1. Sc₄ZrPd₅ [P4/mmm]: MACE-MPA-0 (machine-learned potential) volume per atom 18.3 Å³ per atom
2. CsBiSTe [R3m]: Hartree-Fock volume per atom 38.8 Å³ per atom
3. MgLaNO [Pca2₁]: GGA-PBEsol volume per atom 15.5 Å³ per atom
4. YCuSnS₃ [Ama2]: r²SCAN volume per atom 22.0 Å³ per atom
5. RhPt₄ [I4/m]: GGA-PBEsol volume per atom 14.7 Å³ per atom
6. trirutile Cr₂WO₆: HSE (remark: not the ground state) volume per atom 10.3 Å³ per atom [experimental value: volume 10.28 Å³/atom (diffraction)]
7. ScZr₂Zn₆ [P6/mmm]: GGA-PBEsol volume per atom 16.6 Å³ per atom
8. B₂AsP [P-4m2]: GGA-PBEsol volume per atom 12.5 Å³ per atom